YbAuSi (Imm2): calculated and measured properties

Volume
- calculated, r2SCAN+rVV10: 19.22 Å³/atom
- calculated, r2SCAN: 19.52 Å³/atom
- lab: 19.49 Å³/atom (diffraction)